First-principles data

| Formula | Symmetry | Case | Functional | Remark | Computed bandgap [eV] | expt. |
|---|---|---|---|---|---|---|
| Rh5CsS8 | C2/m | non-spin-polarized | DFT (r2SCAN) | - | 0.08 | - |
| BaSrMg4N4 | P-3m1 | - | hybrid DFT (HSE06) | - | 1.96 | - |
| Nb4VBe2Si | I4/mcm | - | DFT (r2SCAN) | - | 0.00 | - |
| Bi6O6TeCl4 | I4/mmm | - | hybrid DFT (HSE06) | - | 0.80 | - |
| In3PS4 | I-43m | - | DFT (r2SCAN) | - | 1.37 | - |
| Nd10Bi5O11 | I4/m | - | r2SCAN+rVV10 | 4f levels left out | 0.00 | - |
| CTe2 | Cmce | - | HSE06+D3 | - | 0.50 | - |
| V3AuMg4O12 | I-42d | - | hybrid DFT (HSE06) | - | 2.89 | - |
| TlTaS3 | Pnma | - | r2SCAN+rVV10 | - | 0.55 | optical gap 0.78 eV (at an unstated temperature) |
| VGaO4 | P3_121 | - | DFT (r2SCAN) | - | 3.86 | - |
| TlSbTe2 | R-3m | - | hybrid DFT (HSE06) | without spin-orbit coupling | 0.32 | - |
| ZrMo6S8 | P-1 | - | hybrid DFT (HSE06) | - | 0.91 | - |
| WNb3Te7Se | R3m | - | optB86b-vdW | - | 0.00 | - |
| AlGa4Ir3 | P-4n2 | - | DFT (r2SCAN) | - | 0.00 | - |
| K2Se2 | P-62m | - | hybrid DFT (HSE06) | - | 1.68 | - |
| Ω-MoU2 | - | - | DFT (LDA) | - | 0.00 | - |